At the G₀W₀@r2SCAN, with spin-orbit coupling where it matters, at 300 K level, LiGa2SbTe2 (I-4m2, No. 119) (start: r²SCAN, carriers: holes) shows a G0W0 hole density-of-states effective mass of 0.37 mₑ.
At the r2SCAN+rVV10 level, ScSiSe3 (P-31m, No. 162) shows a volume per atom of 24.4 Å^3/atom.
According to r²SCAN, the (21-31) TlBa2NbO6 surface (R-3, No. 148) has a surface energy per unit area of 1.09 J m⁻².
According to AMSET without the carriers' screening of phonons (r2SCAN's bands fitted to HSE06's, with spin-orbit coupling), Mg2Ni3O8 (C2/m, No. 12) has a Fröhlich scattering fraction for holes in the impurity-free crystal at 600 K of 98 %, an AMSET p-type PF_best/PF_worst at 600 K and the optimal doping for the best axis of 1.5, a (S²σ)_max for hole doping along the highest-PF axis (AMSET, T = 600 K) of 4.2 μW/(cm K²), a hole conductivity σp from AMSET (10¹⁹ holes/cm³, 600 K) of 1 S/cm and a hole drift mobility μ computed using AMSET at a carrier density of 10¹⁹ cm⁻³ and 600 K of 1 cm2/V·s.
At the r²SCAN level, Gd2Y2O4TeF2 (R-3m) shows a volume per atom of 16.1 Å^3/atom.
At the r²SCAN level, the (103) CdAl3Sb4 surface (I-42m, No. 121) shows a vacuum work function of 5.07 eV.
According to r²SCAN, K2Na6PdGa (P4/nmm, No. 129) has an E_form of -0.10 eV/atom.
Experiment gives PbSnO3 (Fd-3m) a volume of 15.39 Å³/atom (diffraction). According to r2SCAN+rVV10, lead metastannate (R3c, No. 161) has a volume per atom of 13.5 Å^3/atom.
According to r²SCAN, Li2ZnGa (F-43m) has a density ρ of 4.35 g cm⁻³, an energy relative to competing phases of -7 meV per atom, an atomisation energy per atom of 2.20 eV/atom and a N(EF) of 0.22 per eV per atom.
According to r2SCAN, for the best-conducting or the mean polarisation, MgPd2PtAl2 (Pmc2_1, No. 26) (remark: above a zero of ε1 at 5.09 eV that is too damped to count) has a first plasmon energy Ep (best-conducting or mean polarisation) of 17.84 eV.
At the r2SCAN+rVV10 level, Hg2CdZnSe4 (I-4, No. 82) (temperature: 300) shows a κL along c at 300 K (r2SCAN-BTE) of 0.56 W/mK.
According to G0W0 with spin-orbit coupling, ZnGeTe2 (P3m1, No. 156) has a computed electronic band gap of 1.36 eV.
According to r²SCAN, Ba3Ag (Pnma) has a density ρ of 4.30 g cm⁻³, an atomisation energy per atom of 2.38 eV/atom and a N(EF) of 0.84 per eV per atom.
According to r²SCAN, ordered Sn0.5Ge0.5Se (R3m, No. 160) (carriers: electrons, per-atom: 0.05) has a r2SCAN-calculated critical temperature for superconductivity at an electron doping level of 0.05 per atom of 8.6 K, an anisotropic Tc at a doping of 0.05 electrons per atom (r2SCAN) of 8.3 K, an e-ph coupling parameter for 0.05 excess electrons per atom using the r²SCAN functional of 1.04 and an α²F-weighted log-average phonon energy from r2SCAN with 0.05 excess electrons per atom of 9.8 meV.
Experimentally, BaGe2P2 (P42mc) has a density of 4.6 g/cm³ (single crystal, measured density). At the r²SCAN level, BaGe2P2 (P42mc) shows a density ρ of 4.57 g cm⁻³, an energy relative to competing phases of -21 meV per atom and an atomisation energy per atom of 3.94 eV/atom.
According to r2SCAN+rVV10, Ca2SnGeTe4 (Cm, No. 8) has an incompressibility of 37 GPa.
At the r²SCAN level, ordered Zr0.5Ti0.5 (P-6m2, No. 187) shows an E_form of 0.05 eV/atom.
At the r²SCAN level, Y2PtB3C3Bi (R3, No. 146) shows an E_form of -0.53 eV/atom.
At the r²SCAN level, the (10-11) Ni3Pt surface (P6_3/mmc, No. 194) shows a surface energy per unit area of 2.14 J m⁻².
When SiC (F-43m) is measured, the thermal conductivity is 4.9 W/(cm K), or 490 W/(m K) (β). At the Boltzmann equation in the hybrid HSE06 level, 3C-silicon carbide (F-43m, No. 216) (temperature: 300) shows a κl,avg (HSE06, T = 300 K) of 517.8 W/mK, a κL along the lowest-κ direction at 300 K (HSE06, BTE) of 517.82 W/mK, a max/min LTC anisotropy at 300 K (DFT-HSE06 + BTE) of 1.00, a mean ratio of phonon linewidth to phonon frequency at 300 K from the Boltzmann equation with HSE06 force constants of 0.12 % and a ratio of coherences' conductivity κC to total lattice thermal conductivity at 300 K (Boltzmann equation, HSE06) of 0.58 %.
According to r2SCAN+U, distrontium cuprate (Immm, No. 71) (remark: without LO-TO splitting) has a top zone-centre optical mode of 536 cm^-1.
As measured, Y2O3 (Ia-3) has a thermal conductivity of 12.8 W/(m K) (295 K). According to HSE, yttrium(III) oxide (R-3, No. 148) (temperature: 300) has a lattice contribution to the thermal conductivity at 300 K, maximum over all directions (Boltzmann transport, HSE06) of 11.10 W/mK, an isotopically pure mean κL at 300 K (HSE06, BTE) of 10.92 W/mK, a four-phonon scattering fraction for heat-carrying phonons at 300 K (BTE, HSE06) of 2.0 %, a phonon mean-free-path at a normalised accumulated thermal conductivity of 0.5 at 300 K (Peierls–Boltzmann equation, HSE06) of 80.4 nm, a lattice contribution to the a-axis thermal conductivity at 300 K (HSE06 + BTE) of 11.10 W/mK and a lattice contribution to the thermal conductivity along b at 300 K (Boltzmann transport, HSE06 hybrid functional) of 11.10 W/mK.
At the r²SCAN level, Sc2Ti3O9 (C2/c) shows an E_form of -3.49 eV/atom.
At the r²SCAN level, Ca2Al3Si5 (Pm, No. 6) shows an incompressibility of 65 GPa.
At the GGA-PBEsol level, Sc10MoN11 (C2/m) shows a density ρ of 4.85 g cm⁻³, an energy relative to competing phases of 0 meV per atom and a N(EF) of 0.17 per eV per atom.
According to HSE, W2MoO9 (P2, No. 3) has a computed direct band gap of 3.69 eV, a density ρ of 5.89 g cm⁻³ and an energy relative to competing phases of 17 meV per atom.
According to r²SCAN, BaGe3 (P6_3/mmc, No. 194) has a density ρ of 5.66 g cm⁻³, an energy relative to competing phases of 83 meV per atom, an atomisation energy per atom of 3.81 eV/atom and a N(EF) of 0.34 per eV per atom.
At the r²SCAN level, cesium tellurite (P-3, No. 147) shows an ion-clamped dielectric constant (r²SCAN) of 2.80.
According to r²SCAN, InPSe2S2 (P-4, No. 81) has an ion-clamped dielectric constant (r²SCAN) of 5.98.
According to HSE, RuBeSi (Fdd2, No. 43) has a HSE06 Fermi surface complexity factor for electrons of 2.6, a HSE06 conduction-band effective mass in the light-mass direction of 1.26 mₑ, an effective mass m* of electrons along the axis of largest mass from the HSE06 hybrid functional of 2.74 mₑ, a HSE06 minimum direct CB1–CB2 splitting near the CBM of 0.31 eV, an assured electron complexity factor (HSE06) of 2.6 and an assured HSE06 electron DOS effective mass of 3.02 mₑ.
According to r²SCAN, Mg3TaO2N2 (P4/mmm) has an incompressibility of 217 GPa.
According to r2SCAN+rVV10, ordered In0.2Ga0.8S (Pnnm, No. 58) (temperature: 300) has a proportion of heat-carrying phonon scattering due to four-phonon interactions in an r2SCAN BTE calculation at 300 K of 7.0 % and a phonon mean-free-path at a normalised accumulated thermal conductivity of 0.5 at 300 K (Peierls–Boltzmann equation, r²SCAN) of 65.7 nm.